First-principles data

Calculations on PtPd2Cu (space group Cmmm) with GGA-PBEsol yield a bulk resistivity at room temperature of 6 μΩ·cm.

With r2SCAN+D3(BJ)-ATM, we obtain for LiNbO2 (lithium niobium oxide) (space group P6_3/mmc) (-2% axial strain in the [11-20] direction) a static relative permittivity of 14.

With OFR2, we obtain for FeCo4Mn intermetallic (space group P6/mmm) (+2.4% strain along the [0001] axis, no transverse cell relaxation) (remark: doubtful) an average DOS within approximately ±0.2 eV of the Fermi level of 0.866 states/eV per atom, a near-EF spin polarization of -46.36 % and a maximum site-projected spin moment of 3.320 μ_B.

Calculations on BaAu2GaGe (space group I-4m2) (-2.25% biaxial strain in the (110) plane, other dimensions held) with r²SCAN yield an average DOS within approximately ±0.2 eV of the Fermi level of 0.421 states/eV per atom, a total energy per atom referenced to zero strain of 11.49 meV/atom and an average of the two in-plane principal stresses (tension taken as positive) of -3.737 GPa.

Calculations on TiIr6Rh (space group Fm-3m) with GGA-PBEsol yield an incompressibility of 346 GPa.

With optB88-vdW, we obtain for Hf2Ir2BiSb (hafnium iridium bismuth antimonide) (space group P-4m2) (remark: without LO-TO splitting) an ω_max(Γ) of 183 cm-1.

Calculations on Rb2AgCuTe2 (rubidium silver copper telluride) (space group P-6m2) with GGA-PBEsol yield an effective mass of electrons of 0.07 m_0.

Calculations on thortveitite-type Sc2Ge2O7 ((100)-plane biaxial strain: -1.5%) with HSE yield a lowest q = 0 optical phonon frequency ν_opt (minus sign if imaginary) of 45.29 cm-1.

With r²SCAN, we obtain for Zr2MgAl intermetallic (space group Pmmm) (lattice fixed to that of Zr2ZnAl) a nearest-neighbor distance averaged over all atoms of 2.937 Å and an average distance from the Mg site to its 12 nearest neighbors of 3.007 Å.

Calculations on beta-ErH2 (+2% equibiaxial strain in (110), other strain components zero) with GGA-PBEsol yield an average DOS within approximately ±0.2 eV of the Fermi level of 2.400 states/eV per atom, an average Fermi velocity of 0.505 10⁵ m/s, a near-EF spin polarization of -90.28 %, a maximum site-projected spin moment of 2.481 μ_B, a total energy per atom referenced to zero strain of 4.425 meV/atom and an average of the two in-plane principal stresses (tension taken as positive) of 3.139 GPa. When unstrained ErH2 (Fm-3m) is measured, the ordered moment is 2.75 μB (powder, for Er, 166Er Mössbauer hyperfine field).

Calculations on PbO2 (lead oxide) (space group Pnma) with SevenNet-0 (machine-learned potential) yield a cell volume per atom of 14 Å³/atom. Measurements on PbO2 (P42/mnm) find a volume of 13.87 Å³/atom (diffraction).

Calculations on InGeSb (space group P2_13) with r²SCAN yield a calculated density of 6.308 g/cm³, a nearest-neighbor distance averaged over all atoms of 2.707 Å, a cell length a of 6.880 Å and an average distance from the In site to its 6 nearest neighbors of 2.893 Å.

With r2SCAN+D3(BJ)-ATM, we obtain for ordered AuGa0.5Al0.5O2 (space group Pmma) a cell volume per atom of 12 Å³/atom.

Calculations on ordered CsMgP0.5As0.5 (space group P4mm) with GGA-PBEsol yield a formation energy per atom of -0.7 eV/atom.

Calculations on TaAl2 intermetallic (space group P6_222) (P = 10 GPa) with SevenNet-0 (machine-learned potential) (remark: without LO-TO splitting) yield an ω_max(Γ) of 339 cm-1.

Calculations on Pd4AuIn intermetallic (space group C2/m) (P = 9 GPa) with r²SCAN yield a cell length a of 8.788 Å, a unit-cell parameter b of 3.881 Å, a lattice parameter c of 5.660 Å, a calculated density of 13.36 g/cm³, a nearest-neighbor distance averaged over all atoms of 2.767 Å and a shortest In nearest-neighbour distance of 2.765 Å.

Calculations on CsSrH2F (space group P4/mmm) ((001)-plane biaxial strain: +1%) with MN15 yield a computed band-gap energy of 5.1 eV.

Calculations on Au3Ga2B (space group Pmm2) with PET-OMat-S (machine-learned potential) yield a formation energy per atom of 0.2 eV/atom.

With GGA-PBEsol, we obtain for FrAuSe (francium gold selenide) (space group Cmcm) an effective mass of electrons of 0.22 m_0.

Calculations on CaMnF6 (calcium manganese fluoride) (space group R-3m) with HSE yield a formation energy per atom of -3.0 eV/atom.

With WC, we obtain for Ca2La4Pd3Pt3 intermetallic (space group I4/mmm) an average DOS within approximately ±0.4 eV of the Fermi level of 0.580 states/eV per atom.

Calculations on ordered Ta0.75Nb0.25CoGe (space group P-43m) (+0.5% axial strain in the [110] direction) with rVV10 yield a computed band-gap energy of 1.2 eV.

Calculations on CaO2 (calcium oxide) (space group C2/c) (-4.5% equibiaxial strain in (001), other strain components zero) with HSE yield a computed lowest direct bandgap of 5.326 eV.

With mTASK, we obtain for ordered NaIn2I1.5Cl1.5 (space group C2) (remark: doubtful) an effective mass of electrons of 0.50 m_0.

Calculations on Cu2ZnBr4 (copper zinc bromide) (space group I-42m) with GGA-PBEsol yield a computed band-gap energy of 1.1 eV.

With HSE, we obtain for NiIr3Co4 intermetallic (space group C222) (remark: doubtful: the cell isn't fully relaxed) a formation energy per atom of -0.1 eV/atom.

Calculations on SrScPt2Ga4 intermetallic (space group Amm2) with PET-OMat-S (machine-learned potential) yield a formation energy per atom of -0.7 eV/atom.

With DD-r2SCANH, we obtain for gamma-TaNO ((001)-plane biaxial strain: -2.4%) a computed lowest direct bandgap of 3.910 eV. Experiment gives unstrained TaNO (C2/m) a smallest direct gap of 2.59 eV (powder, optical).

Calculations on CdZn3Hg2S5Se (space group Cm) with GGA-PBEsol yield a transverse elastic wave velocity in the polycrystal of 1.945 km s⁻¹ and a θD from elastic constants of 230.8 K.

With r²SCAN, we obtain for La2RhPtGa6 intermetallic (space group Amm2) an incompressibility of 95 GPa.

With PET-OMAD-S (machine-learned potential), we obtain for In2GaAlSb4 (space group P-4m2) (remark: without LO-TO splitting) an ω_max(Γ) of 308 cm-1.

With PET-OMAD-S (machine-learned potential), we obtain for Ru2RhAg intermetallic (space group Pmmm) an incompressibility of 203 GPa.